* β-Mg3As2 in P-3m1: HSE06 κ_ph at room temperature along the most thermally conductive direction, from the BTE at the HSE06 level 2.11 W m-1 K-1
* V3CP in Cmcm: PBEsol volume per atom 11.0 Å³ per atom
* cubic perovskite RbZnF3 in Pm-3m: r²SCAN volume per atom 13.9 Å³ per atom [measured: RbZnF3 (P63/mmc): volume = 14.50 Å³/atom (diffraction)]
* CuGaSnS4 in I-4: r2SCAN+rVV10 r2SCAN-BTE phonon thermal conductivity at room temperature, maximised over all directions 11.93 W m-1 K-1
* ordered In0.75Al0.25As(310) slab in P-43m: r2SCAN+rVV10 (remark: perhaps lowered by a distortion) surface energy per unit area 0.95 J m⁻²
* YSbTe in Pnma: r2SCAN+rVV10 formation energy -1.27 eV per atom
* TiV3C4 in I4/mmm: r²SCAN formation energy -0.64 eV per atom
* Sr2Cu(PO4)2 in C2/m: r2SCAN+U calculated energy band gap 2.48 eV
* Y3VO6(111) slab in Ibca: r²SCAN ionization potential (IP) 3.28 eV
* Li4CoF7 in F-43m: HSE06, on the structure from r2SCAN+U, of the electrons alone, at long wavelengths n_max − n_min 0.013, index of refraction 1.406
* Zn2Si3O8 in P4_332: r²SCAN D_calc 4.60 g cm⁻³, energy relative to competing phases 112 meV per atom, energy of cohesion 5.55 eV per atom
* Sc2BC2 in I4/mmm: r2SCAN with the coupling to phonons electronic heat capacity coefficient γ_el (r2SCAN functional) 5.24 mJ/(mol K²)
* Sc3CrO6 in R-3: r²SCAN shear modulus G 87 GPa, tensile modulus 226 GPa
* luzonite-type InGa3P4 in P-43m, (100) surface: r²SCAN surface energy per unit area 1.09 J m⁻²
* Ca2AgIn in Pmma: r²SCAN net spin moment 0.00 μ_B/atom
* chalcopyrite CdGeP2 in I-42d: ensemble Monte Carlo (on r2SCAN's valleys corrected by HSE06) average electron velocity over the first 50 nm at 100 kV/cm 2.37 10⁷ cm/s, electron drift velocity under an applied field of 100 kV/cm 0.66 10⁷ cm/s